First-principles data

formula & space group & case & functional & remark & calculated band gap Eg [eV] & lab value \\
\hline
BaCa2F6 & #164 & (10-10)-oriented surface, 10.5 Å film & HSE06@PBE & - & 7.7 & - \\
HfZrSe4 & C2/m & sheet, 3 layers & PBE0@PBE & doubtful: the step to a band edge, which was taken from another method's bands, may not hold here & 1.7 & - \\
Al2BGa3P6 & #8 & - & DFT-PBE & - & 1.2 & - \\
S2W & #194 & freestanding sheet, 3 layers & PBE+D3(BJ) & - & 1.1 & S2W (2H monolayer, P63/mmc): optical gap = 2.02 eV (monolayer, film, 80 K, photoluminescence) \\
GeBi2Te4 & R-3m & - & DFT-HSE06 & - & 0.9 & band gap = 0.23 eV \\
HfNZr & #31 & (100)-oriented surface, 8.2 Å film & r²SCAN+SOC & - & 0.0 & - \\
Al2BiNi4Sb & #6 & - & WC & - & 0.0 & - \\
BrF6K & #148 & (11-20)-oriented surface, 7.6 Å film & HSE06@PBE & - & 5.2 & - \\